Task: estimate the r2SCAN+rVV10 result for beta′-TiCu₄.
Answer: volume 12.2 Å³/atom

Q: What does DFT (PBEsol) give for Tl₂PdCl₃Br (space group #38) (-1.6% [001] uniaxial strain)?
A: The volume is 30.1 Å³/atom.

Q: What does r2SCAN meta-GGA give for CdHgZn₂Se₄ (space group #156) (6 GPa)?
A: The volume is 23.7 Å³/atom.

Q: What does HISS give for SrIrRhS₆ (space group #149) (remark: doubtful: it relaxed to a cell whose proportions differ from the given one's by over 8%)?
A: The volume is 19.6 Å³/atom.

Task: estimate the HSE06 hybrid DFT result for Cs₂ZnSi (space group #63).
Answer: volume 38.9 Å³/atom

Q: What does r2SCAN meta-GGA give for Ni2AuAg (space group Fm-3m)?
A: The volume is 13.8 Å³/atom.

Q: What does optB86b-vdW give for NaLiBe2As2 (space group P-3m1)?
A: The volume is 17.0 Å³/atom.

Task: estimate the r2SCAN meta-GGA result for ZrHf2B6 (space group P6/mmm).
Answer: volume 10.0 Å³/atom

Q: What does HSE06 hybrid DFT give for RuSi2 (space group I4/mcm)?
A: The volume is 13.8 Å³/atom.

Q: What does SevenNet-0 (machine-learned potential) give for AgCdAlS3 (space group Cm)?
A: The volume is 23.2 Å³/atom.

Q: What does r2SCAN meta-GGA give for NaCaAt3 (space group P63/mmc) (at 2 GPa)?
A: The volume is 42.6 Å³/atom.

Q: What does r2SCAN meta-GGA give for CaPb₂SnTe₄ (space group #10)?
A: The volume is 33.8 Å³/atom.

Task: estimate the r2SCAN meta-GGA result for Hf₆W₃Pd₂Au (space group #65).
Answer: volume 18.4 Å³/atom

Task: estimate the DFT (PBEsol) result for InAl₄P₅ (space group #160) (3 GPa).
Answer: volume 20.7 Å³/atom

Q: What does HSE06 hybrid DFT give for δ-NbNi₃ (biaxial ε∥ = -1.6%, (010) plane)?
A: The volume is 11.7 Å³/atom.
Experiment gives unstrained NbNi3 (Pmmn) a volume of 12.32 Å³/atom (diffraction).

Q: What does r2SCAN+D3(BJ)-ATM give for ZrVBr₆ (space group #162)?
A: The volume is 30.5 Å³/atom.